Simulation summary

Task: estimate the SCAN0 result for YScAlN3 (space group P3m1) (under uniaxial strain of -1.6% in the [1-100] direction).
Answer: calculated smallest valence-to-conduction band gap at the same k-point 3.620 eV

Task: estimate the mBJ result for GaHCl (space group I4/mmm).
Answer: calculated smallest valence-to-conduction band gap at the same k-point 3.764 eV

Q: What does r2SCAN+rVV10 give for SbNS2Cl6 (space group Immm) (at 0.5 GPa)?
A: The calculated smallest valence-to-conduction band gap at the same k-point is 2.075 eV.

Task: estimate the hybrid DFT (HSE06) result for SrC2 (space group C2/m).
Answer: calculated smallest valence-to-conduction band gap at the same k-point 3.994 eV

Task: estimate the HSE06+D3 result for BiSI (space group P2_1/m) (in the unit cell of BiSBr).
Answer: calculated smallest valence-to-conduction band gap at the same k-point 2.408 eV
In experiments on unstrained BiSI (Pnma), the smallest direct gap is 1.63 eV (room-temperature photoluminescence peak).

Task: estimate the revPBE0 result for MgZn2In2Se6 (space group P1) ((100) plane strained biaxially by +2%).
Answer: calculated smallest valence-to-conduction band gap at the same k-point 2.642 eV

Task: estimate the TASK result for Mg2Zn3O5 (space group I4/mmm) (+3% biaxial strain in the (001) plane, other dimensions held).
Answer: calculated smallest valence-to-conduction band gap at the same k-point 4.074 eV
In experiments on Zn0.6Mg0.4O (alloy, wurtzite, P63mc), the optical gap is 4.35 eV (film, 298 K, direct-gap plot, excitonic edge, barrier layer, optical transmittance).

Q: What does r2SCAN+SOC give for Mg2Cd2HgTe5 (space group R3m) ((0001) plane strained biaxially by -1.2%)?
A: The calculated smallest valence-to-conduction band gap at the same k-point is 0.701 eV.

Task: estimate the hybrid DFT (HSE06) result for Cd2Pb2STe3 (space group P3m1).
Answer: calculated smallest valence-to-conduction band gap at the same k-point 1.981 eV and reciprocal of the direction-averaged inverse hole effective mass 0.588 m0

Q: What does MS1 give for SrYAuS3 (space group Cmcm)?
A: The calculated smallest valence-to-conduction band gap at the same k-point is 1.969 eV.

Task: estimate the TM result for Li4HF3 (space group Pm-3m).
Answer: calculated smallest valence-to-conduction band gap at the same k-point 7.262 eV

Q: What does hybrid DFT (HSE06) give for PbTa2O6 (space group C2/m)?
A: The calculated smallest valence-to-conduction band gap at the same k-point is 4.801 eV, the GH is 49.58 GPa, the polycrystalline Young's modulus (Hill) is 128.0 GPa, the νH is 0.290, the aggregate compressional wave velocity VP is 4.520 km/s and the transverse acoustic velocity vT in polycrystalline form is 2.457 km/s.